{"formula": "trigonal strontium tin phosphide (SrSn₂P₂)", "sg": "No. 164", "xc": "PET-OMat-S (machine-learned potential)", "mean atomic volume [Å³/atom]": 28}
{"formula": "Ti2Ag", "sg": "I4/mmm", "case": "-1.5% biaxial strain in the (001) plane", "xc": "r2SCAN", "mean atomic volume [Å³/atom]": 17}
{"formula": "AlCNb₂ MAX phase", "case": "+3.6% uniaxial strain parallel to [0001]", "xc": "PBE", "mean atomic volume [Å³/atom]": 15}
{"formula": "B2 CuPd", "sg": "No. 221", "case": "biaxially strained by -1.5% in the (110) plane", "xc": "PBE", "mean atomic volume [Å³/atom]": 13, "measured": "unstrained CuPd (Pm-3m): volume = 13.34 Å³/atom (diffraction)"}
{"formula": "KNa2Sb", "sg": "Fm-3m", "case": "at 1.5 GPa", "xc": "PBEsol", "mean atomic volume [Å³/atom]": 27}
{"formula": "W7Mo", "sg": "Pm-3", "xc": "r2SCAN", "mean atomic volume [Å³/atom]": 16}
{"formula": "zinc blende GaP", "sg": "No. 216", "xc": "PBE+D3(BJ)", "mean atomic volume [Å³/atom]": 20, "measured": "volume = 20.24 Å³/atom (diffraction)"}
{"formula": "trigonal rubidium palladium carbide (Rb₂PdC₂)", "sg": "No. 164", "xc": "PET-OMAD-S (machine-learned potential)", "mean atomic volume [Å³/atom]": 26, "measured": "volume = 26.30 Å³/atom (diffraction)"}